When Pd3Ni3GeSi2 (P-6) is calculated with DFT-r2SCAN, the lattice constant a is 6.159 Å, the lattice constant c is 3.493 Å, the density is 9.032 g/cm³ and the mean distance to the nearest neighbour is 2.374 Å.
We ran DFT-r2SCAN on BaCa₄Cd (P4/mmm, no. 123) (-1.5% biaxial strain in the (001) plane) and found that its lattice constant a is 3.929 Å, its lattice constant c is 15.84 Å, its density is 2.786 g/cm³, its mean distance to the nearest neighbour is 3.622 Å, its shortest distance from Cd to its first shell of neighbours is 3.316 Å and its longest distance from Cd to its first shell of neighbours is 3.316 Å.
When Sr₂SBr₂ (C2/m, no. 12) is calculated with HSE06+D3, the lattice constant a is 4.392 Å, the lattice constant c is 29.77 Å, the density is 3.678 g/cm³, the mean distance to the nearest neighbour is 3.025 Å and the mean distance from S to its 6 nearest neighbours is 3.054 Å.
When InGaTe (P3m1, no. 156) is calculated with DFT-r2SCAN, the lattice constant a is 4.228 Å, the lattice constant c is 5.325 Å, the density is 6.288 g/cm³, the mean distance to the nearest neighbour is 2.942 Å, the shortest distance from In to its first shell of neighbours is 2.999 Å and the longest distance from In to its first shell of neighbours is 3.151 Å.
We ran r2SCAN+D3(BJ) on IrSnSe₄ (C2/m, no. 12) (+0.8% biaxial strain in the (100) plane) and found that its lattice constant a is 11.46 Å, its lattice constant b is 3.743 Å, its lattice constant c is 6.700 Å, its density is 7.426 g/cm³, its mean distance to the nearest neighbour is 2.525 Å and its shortest distance from Sn to its first shell of neighbours is 2.712 Å.
When SrHOI (P6₃mc, no. 186) (-1% biaxial strain in the (0001) plane) is calculated with DFT-r2SCAN, the lattice constant a is 4.234 Å, the lattice constant c is 11.57 Å, the density is 4.280 g/cm³, the mean distance to the nearest neighbour is 1.885 Å, the shortest distance from I to its first shell of neighbours is 3.086 Å and the longest distance from I to its first shell of neighbours is 3.819 Å.
We ran DFT-PBEsol on β-HgS (F-43m) and found that its lattice constant a is 5.889 Å, its density is 7.566 g/cm³, its mean distance to the nearest neighbour is 2.550 Å and its mean distance from S to its 4 nearest neighbours is 2.550 Å. Measurements on it find a = 5.84 Å (β, zincblende, 298 K) and a density of 7.73 g/cm³ (β (black), powder).
We ran DFT-r2SCAN on MgSnP2 (I-42d) and found that its lattice constant a is 5.900 Å, its lattice constant c is 11.50 Å, its density is 3.401 g/cm³, its mean distance to the nearest neighbour is 2.527 Å, its shortest distance from Mg to its first shell of neighbours is 2.546 Å and its longest distance from Mg to its first shell of neighbours is 2.546 Å.
We ran DFT-r2SCAN on PtPdIn (C2/m) and found that its lattice constant a is 8.741 Å, its lattice constant b is 4.133 Å, its lattice constant c is 5.670 Å, its density is 13.88 g/cm³, its mean distance to the nearest neighbour is 2.769 Å and its β of the conventional cell is 103.5 °.
When Ge₂BiSbSe₅ (Cm, no. 8) (-1% uniaxial strain along [100]) is calculated with DFT-r2SCAN, the lattice constant a is 12.73 Å, the lattice constant b is 5.751 Å, the lattice constant c is 9.044 Å, the density is 5.862 g/cm³, the mean distance to the nearest neighbour is 2.612 Å and the shortest distance from Se to its first shell of neighbours is 2.498 Å.
When W₂MoS₅Se (Cm, no. 8) is calculated with r2SCAN+D3(BJ), the lattice constant a is 16.58 Å, the lattice constant b is 3.190 Å, the lattice constant c is 6.526 Å, the density is 7.047 g/cm³, the mean distance to the nearest neighbour is 2.415 Å and the β of the conventional cell is 106.3 °.
When Sc2HfNbO (P4/mmm) is calculated with DFT-r2SCAN, the lattice constant a is 4.360 Å, the density is 7.253 g/cm³ and the mean distance to the nearest neighbour is 2.379 Å.
When AlBiO₃ (C2/m, no. 12) (+2% biaxial strain in the (001) plane) is calculated with DFT-HSE06, the lattice constant a is 9.862 Å, the lattice constant b is 3.968 Å, the lattice constant c is 6.449 Å, the density is 7.548 g/cm³, the mean distance to the nearest neighbour is 1.921 Å and the shortest distance from O to its first shell of neighbours is 1.844 Å. Experiment gives unstrained AlBiO3 (perovskite, R3c) a density of 8.201 g/cm³ (from unit-cell volume).
When cubic magnesium peroxide is calculated with DFT-r2SCAN, the lattice constant a is 4.826 Å, the density is 3.327 g/cm³, the mean distance to the nearest neighbour is 1.689 Å, the shortest distance from Mg to its first shell of neighbours is 2.073 Å and the longest distance from Mg to its first shell of neighbours is 2.073 Å. As measured, it has a density of 3.3 g/cm³. As measured, MgO2 (Pa-3) has a = 4.839 Å (nanostructure, powder XRD matched to a JCPDF card).
When CaLaNi₂Si₄ (Amm2, no. 38) (+2% biaxial strain in the (100) plane) is calculated with DFT-r2SCAN, the lattice constant a is 3.961 Å, the lattice constant b is 4.241 Å, the lattice constant c is 17.02 Å, the density is 4.748 g/cm³, the mean distance to the nearest neighbour is 2.527 Å and the shortest distance from Si to its first shell of neighbours is 2.296 Å.
We ran DFT-r2SCAN on Ti3Ir2Pt (P4/mmm) and found that its lattice constant a is 2.888 Å, its lattice constant c is 10.83 Å, its density is 13.30 g/cm³, its mean distance to the nearest neighbour is 2.708 Å, its shortest distance from Pt to its first shell of neighbours is 2.796 Å and its longest distance from Pt to its first shell of neighbours is 2.888 Å.
We ran HSE06+D3 on Hf2SnS6 (P-3m1) (at 0.5 GPa) and found that its lattice constant a is 3.618 Å, its lattice constant c is 17.82 Å, its density is 5.492 g/cm³, its mean distance to the nearest neighbour is 2.537 Å, its shortest distance from S to its first shell of neighbours is 2.531 Å and its longest distance from S to its first shell of neighbours is 2.547 Å.
We ran DFT-r2SCAN on LiNbO3-type zinc metatitanate (-1.5% uniaxial strain along [0001]) and found that its lattice constant a is 5.101 Å, its lattice constant c is 13.54 Å, its density is 5.263 g/cm³, its mean distance to the nearest neighbour is 1.890 Å, its shortest distance from Ti to its first shell of neighbours is 1.861 Å and its longest distance from Ti to its first shell of neighbours is 1.861 Å. As measured, unstrained ZnTiO3 (LiNbO3 type, R3c) has a = 5.095, c = 13.718 Å. As measured, unstrained ZnTiO3 (R-3) has a density of 5.16 g/cm³.
We ran DFT-r2SCAN on MgCdSTe (Pmm2) (-1.5% biaxial strain in the (001) plane) and found that its lattice constant a is 4.283 Å, its lattice constant b is 4.310 Å, its lattice constant c is 6.190 Å, its density is 4.307 g/cm³, its mean distance to the nearest neighbour is 2.577 Å and its shortest distance from Te to its first shell of neighbours is 2.754 Å.
We ran DFT-r2SCAN on ScInW₂O₈ (P3̄m1, no. 164) and found that its lattice constant a is 5.836 Å, its lattice constant c is 7.318 Å, its density is 5.042 g/cm³, its mean distance to the nearest neighbour is 1.893 Å, its shortest distance from O to its first shell of neighbours is 1.738 Å and its longest distance from O to its first shell of neighbours is 1.791 Å.
We ran DFT-r2SCAN on CoNi₂ (Fmmm, no. 69) and found that its lattice constant a is 3.463 Å, its lattice constant b is 3.464 Å, its lattice constant c is 10.57 Å, its density is 9.237 g/cm³, its mean distance to the nearest neighbour is 2.449 Å and its mean distance from Co to its 12 nearest neighbours is 2.461 Å.
We ran DFT-r2SCAN on fergusonite LuNbO4 (C2/c) and found that its lattice constant a is 7.013 Å, its lattice constant b is 10.83 Å, its lattice constant c is 5.053 Å, its density is 7.746 g/cm³, its mean distance to the nearest neighbour is 1.945 Å and its β of the conventional cell is 132.2 °. Measurements on LuNbO4 (C2/c) find a = 6.981, b = 10.827, c = 5.041 Å (single crystal, single-crystal X-ray diffraction, on the paper's own axes).
When 2H-tin(IV) sulfide (+0.8% uniaxial strain along [11-20]) is calculated with r2SCAN+D3(BJ), the lattice constant a is 3.660 Å, the lattice constant c is 5.931 Å, the density is 4.390 g/cm³, the mean distance to the nearest neighbour is 2.564 Å, the shortest distance from Sn to its first shell of neighbours is 2.564 Å and the longest distance from Sn to its first shell of neighbours is 2.576 Å. When unstrained SnS2 (CdI2 type (C6), P-3m1) is measured, a = 3.645 Å. When unstrained SnS2 (hexagonal, P-3m1) is measured, the density is 4.5 g/cm³.
We ran DFT-PBEsol on CsCl-type YAg and found that its lattice constant a is 3.581 Å, its density is 7.114 g/cm³, its mean distance to the nearest neighbour is 3.101 Å and its mean distance from Ag to its 8 nearest neighbours is 3.101 Å. When it is measured, a = 3.62 Å (CsCl type, 298 K).
When iridium (Ir) is calculated with DFT-r2SCAN, the lattice constant a is 3.852 Å, the density is 22.33 g/cm³, the mean distance to the nearest neighbour is 2.724 Å and the shortest distance from Ir to another atom is 2.724 Å. In the lab, it shows a = 3.837 Å (fcc, synchrotron powder XRD) and a density of 22.5 g/cm³ (fcc, 293 K).
When Mn₃Ir (Pm3̄m, no. 221) is calculated with DFT-r2SCAN, the lattice constant a is 3.912 Å, the density is 9.903 g/cm³ and the mean distance to the nearest neighbour is 2.766 Å. Measurements on it find a = 3.78 Å (L12 (AuCu3 type)) and a density of 11070 kg/m³ (L12 (AuCu3 type)).
When BaLaAu₄ (Cmmm, no. 65) is calculated with DFT-r2SCAN, the lattice constant a is 4.782 Å, the lattice constant b is 8.370 Å, the lattice constant c is 7.941 Å, the density is 11.12 g/cm³, the mean distance to the nearest neighbour is 2.986 Å and the mean distance from Ba to its 14 nearest neighbours is 3.641 Å.
We ran DFT-r2SCAN on NaBaAgSnS₄ (I4̄, no. 82) (at 3 GPa) and found that its lattice constant a is 7.020 Å, its lattice constant c is 7.846 Å, its density is 4.425 g/cm³, its mean distance to the nearest neighbour is 2.550 Å, its shortest distance from Ba to its first shell of neighbours is 3.257 Å and its longest distance from Ba to its first shell of neighbours is 3.276 Å.
We ran DFT-HSE06 on SnPbCd2SeTe3 (Pm) and found that its lattice constant a is 7.692 Å, its lattice constant b is 4.435 Å, its lattice constant c is 8.452 Å, its density is 6.108 g/cm³, its mean distance to the nearest neighbour is 2.831 Å and its β of the conventional cell is 107.3 °.
We ran DFT-r2SCAN on Mg₃Zn₂S₃Se₂ (R3m, no. 160) (at 3 GPa) and found that its lattice constant a is 3.951 Å, its lattice constant c is 48.29 Å, its density is 3.493 g/cm³, its mean distance to the nearest neighbour is 2.373 Å, its shortest distance from Zn to its first shell of neighbours is 2.307 Å and its longest distance from Zn to its first shell of neighbours is 2.427 Å.
When La₂Ni₂I (P6̄m2, no. 187) is calculated with DFT-r2SCAN, the lattice constant a is 4.123 Å, the lattice constant c is 8.868 Å, the density is 6.639 g/cm³ and the mean distance to the nearest neighbour is 2.860 Å. In the lab, it shows a = 4.139, c = 8.814 Å (296 K, X-ray diffraction).
We ran DFT-r2SCAN on RbMgSbBr₆ (P312, no. 149) and found that its lattice constant a is 7.110 Å, its lattice constant c is 7.643 Å, its density is 3.528 g/cm³ and its mean distance to the nearest neighbour is 2.788 Å.